When Y substituting for Hf (next to 3 Se and 3 Te) in Hf2ZrSeTe5 in P3m1 (12.5% Y) is calculated with r2SCAN+D3(BJ), the density of states within about 0.4 eV of the Fermi energy is 0.193 states/eV per atom.
We ran DFT-LDA on BiInF$_6$ in R$\bar{3}$, #148 and found that its electron effective mass m* is 0.62 m0.
Experimentally, W (Im-3m) has a mean surface energy of 2.9 J/m². We ran rev-vdW-DF2 on the (110) face of W in Pm$\bar{3}$n, #223 (15.1 Å thin film) (remark: doubtful: it includes the strain energy of another functional's geometry) and found that its surface energy is 3.98 J m⁻².
We ran HSE06 hybrid DFT on a S dopant on an O site (4-fold site) in Mg$_2$PdO$_4$ in Cmmm, #65 (6.25% S doping) and found that its a-axis lattice constant is 5.946 Å, its b lattice parameter is 8.708 Å, its lattice parameter c is 3.003 Å, its doped-site bond distance d$_{avg}$, averaged over the 4 nearest neighbours is 2.360 Å and its volumetric strain based on volume per atom is 2.924 %.
We ran DFT (PBEsol) on the (11$\bar{2}$0) face of MgHfSn$_2$ in R$\bar{3}$m, #166 (8.3 Å thin film) and found that its computed bandgap energy is 0.00 eV.
We ran r2SCAN meta-GGA on a neutral Ge-site vacancy (site 1 of 4) in SnGe$_4$S$_2$Se$_3$ in R3m, #160 (40-atom cell, μ$_i$ = μ$_i$(pure element)) (remark: doubtful: it relaxed to a cell whose proportions differ from the given one's by over 8%) and found that its energy of formation is 0.18 eV.
We ran r2SCAN meta-GGA on P substituting for N in Hf4InGaN2 in P-6m2 (1 in 8) and found that its a-axis lattice constant is 3.265 Å, its lattice parameter c is 14.33 Å, its doped-site bond distance d$_{avg}$, averaged over the 6 nearest neighbours is 2.409 Å and its volumetric strain based on volume per atom is 2.976 %.
When Sc$_4$SbTeS$_3$ in Cm, #8 is calculated with PET-OMat-S (machine-learned potential), the v$_t$ (polycrystal) is 2.977 km s⁻¹ and the Θ$_D$ (elastic) is 345.8 K.
When the (110) face of VSnO$_4$ in I4$_1$md, #109 (6.9 Å thin film) is calculated with r2SCAN meta-GGA, the ⟨d$_{NN}$⟩ is 1.877 Å, the slab thickness between the outermost nuclei is 6.492 Å and the min. internuclear distance is 1.748 Å.
When a neutral Co-on-Zn antisite in TiRhCoZn in F-43m (32-atom cell, from the pure elements) is calculated with r2SCAN meta-GGA, the energy of formation is 1.02 eV.
When a neutral Ga-on-Li antisite (site 2 of 2) in Li3AlGa2O6 in C2/m (36-atom cell, from the pure elements) is calculated with r2SCAN meta-GGA, the energy of formation is 6.30 eV.
When a neutral Sn-site vacancy (site 2 of 3) in ordered Sn$_{0.3125}$Ge$_{0.6875}$ in P$\bar{4}$m2, #115 (supercell size: 32 atoms) is calculated with AM05, the total magnetic moment per cell is 0.040 μ_B and the maximum local spin moment is 0.002 μ_B.
Measurements on WSSe (P3m1) find an optical gap of 1.89 eV (film, 1 layer, 4 K, reflectance contrast and photoluminescence). When WSSe in P$\bar{6}$m2, #187 is calculated with HSE12, the computed widest gap in the density of states around E$_F$ is 1.337 eV and the computed ε(lowest unoccupied) − ε(highest occupied) is 1.337 eV.
When CsZnI$_3$ in C2/m, #12 is calculated with MACE-MPA-0 (machine-learned potential), the formation energy from the elements is -1.17 eV per atom.
We ran r2SCAN meta-GGA on Mo substituting for Nb (site 2 of 3) in TaNb3N4 in Amm2 (1 in 9) and found that its a-axis lattice constant is 2.943 Å, its b lattice parameter is 5.742 Å, its lattice parameter c is 10.19 Å, its doped-site bond distance d$_{avg}$, averaged over the 6 nearest neighbours is 2.216 Å and its volumetric strain based on volume per atom is -0.687 %.
When C substituting for S (site 2 of 3) in HfS3 in P21/m (1 in 24) is calculated with r2SCAN+rVV10, the substitution energy E$_{sub}$ is 4.22 eV.
When the (110) surface of Heusler ScPd2Al in Fm-3m (11.1 Å film) is calculated with HSE06 hybrid DFT, the density of states within about 0.2 eV of the Fermi energy is 0.475 states/eV per atom.
When the (11$\bar{2}$0) face of Ti$_2$Fe$_3$Sb$_2$ in R3m, #160 (4.2 Å thin film) is calculated with r2SCAN+rVV10, the electron affinity is 4.03 eV.
When a Se dopant on a N site (next to 4 W) in TaWN$_2$ in P3m1, #156 (6.25% Se doping) is calculated with r2SCAN meta-GGA (remark: doubtful: the cells may differ in a second way, such as a distortion that only some of them made, so their differences needn't come from the stated change), the a-axis lattice constant is 3.283 Å, the lattice parameter c is 11.09 Å, the doped-site bond distance d$_{avg}$, averaged over the 4 nearest neighbours is 2.622 Å and the volumetric strain based on volume per atom is 4.607 %.
When Ba$_4$Ni in Fdd2, #43 is calculated with HSE06 hybrid DFT, the density of states within about 0.4 eV of the Fermi energy is 0.764 states/eV per atom.
We ran HSE06 hybrid DFT on a (11-20) film of RaO (~12 Å thick, outermost Ra replaced by Ba) and found that its electron affinity is 0.61 eV.
When Br substituting for Te (site 1 of 2) in Y8SbTe4Se3 in R-3m (1 in 8) is calculated with HISS, the density of states within about 0.4 eV of the Fermi energy is 0.369 states/eV per atom.
When Pt$_2$Zn$_4$AlSi in P$\bar{6}$m2, #187 is calculated with r2SCAN meta-GGA, the formation energy from the elements is -0.48 eV per atom.
We ran DFT-LDA on the (100) face of Ni$_2$CuAl in I$\bar{4}$m2, #119 (7.1 Å thin film) and found that its density of states within about 0.2 eV of the Fermi energy is 0.739 states/eV per atom.
We ran DFT (PBEsol) on a neutral Mg-site vacancy (site 1 of 3) in Mg$_5$VO$_6$ in C2/m, #12 (supercell size: 36 atoms) and found that its computed widest gap in the density of states around E$_F$ is 2.818 eV and its computed ε(lowest unoccupied) − ε(highest occupied) is 0.000 eV.
We ran HSE06 hybrid DFT on Y$_3$ScAl$_4$O$_{12}$ in Pm, #6 and found that its K$_0$ is 215 GPa.
When the (11$\bar{2}$0) face of Cu$_6$InSn in P$\bar{6}$m2, #187 (8.1 Å thin film) is calculated with r2SCAN meta-GGA, the surface energy is 1.13 J m⁻².
When Ta$_3$NbW$_2$C$_3$ in P3m1, #156 is calculated with r2SCAN meta-GGA, the density of states within about 0.4 eV of the Fermi energy is 0.339 states/eV per atom.
When Mn$_3$Fe$_6$Co$_4$Ni$_2$ in P$\bar{1}$, #2 is calculated with PET-OMat-S (machine-learned potential), the K$_0$ is 68 GPa.
We ran DFT (PBEsol) on a neutral Si-site vacancy in Nb$_5$Fe$_4$Si$_4$ in I4/m, #87 (26-atom cell, μ$_i$ = μ$_i$(pure element)) (remark: doubtful) and found that its energy of formation is 4.18 eV.
We ran BEEF-vdW on a Mn dopant on an Ir site in L12 TiIr$_3$ (1 in every 24 substituted) (remark: doubtful: it includes the strain energy of another functional's geometry) and found that its substitution energy E$_{sub}$ is 0.43 eV.
When Y$_3$Mn$_2$Ge$_7$ in P2/m, #10 is calculated with HSE06 hybrid DFT, the density of states within about 0.4 eV of the Fermi energy is 0.431 states/eV per atom.